Simulation summary

Compound & Space group & Case & Theory & Remark & top zone-centre optical mode [1/cm] & expt. \\
\hline
CdI2-type hafnium(IV) selenide & - & under uniaxial strain of -0.5% in the [112̄0] direction & rev-vdW-DF2 & without LO-TO splitting & 225 & - \\
B1 Ga1 N2 & No. 160 & under 5 GPa & DFT (LDA) & without LO-TO splitting & 1107 & - \\
CaMg2Bi2 & P-3m1 & - & RPBE & without LO-TO splitting & 230 & - \\
NiSc & Pm-3m & +1.5% biaxial strain in the (001) plane & DFT-r2SCAN & without LO-TO splitting & 197 & - \\
Al3 Cu2 Ir1 & No. 42 & - & PET-OMat-S (machine-learned potential) & without LO-TO splitting & 392 & - \\
Ba2 O9 Sn3 Sr1 & No. 164 & - & SevenNet-l3i5 (machine-learned potential) & without LO-TO splitting & 709 & - \\
zinc-blende indium monophosphide & - & +2.4% shear deformation between [110] and [001] & Vashishta (force field) & without LO-TO splitting & 323 & unstrained InP (zinc blende (B3), F-43m): highest zone-centre phonon 306.9 cm⁻¹ (confocal micro-Raman) \\
Mo2 Nb1 Re1 Se8 & No. 44 & - & optB88-vdW & without LO-TO splitting & 335 & - \\
Al1 B4 Zr1 & No. 47 & +2% equibiaxial strain in (001), other strain components zero & DFT (LDA) & without LO-TO splitting & 935 & - \\
omega-zirconium & No. 191 & - & PET-OMat-S (machine-learned potential) & without LO-TO splitting & 142 & - \\
Al1 Ga2 N3 & No. 186 & - & MACE-MPA-0 (machine-learned potential) & without LO-TO splitting & 762 & - \\
ScIn2AlO6 & P-6m2 & - & r2SCAN+rVV10 & without LO-TO splitting & 765 & - \\